Calculated properties

Task: estimate the r²SCAN result for SbSO [I4/mmm].
Answer: lattice constant a 3.817 Å, lattice constant c 14.30 Å, density 5.414 g/cm³, mean distance to the nearest neighbour 2.196 Å, shortest distance from Sb to its first shell of neighbours 2.271 Å and longest distance from Sb to its first shell of neighbours 2.271 Å

In the lab, C26H16 (P-1) shows a = 6.292, b = 7.673, c = 16.424 Å (single crystal, 123 K, single-crystal X-ray diffraction, on the paper's own axes).
Task: estimate the r2SCAN+D3(BJ) result for C26H16 [P-1] (pressurized to 1.5 GPa) (remark: doubtful: two programs disagree under rVV10).
Answer: lattice constant a 6.328 Å and change in volume -8.913 %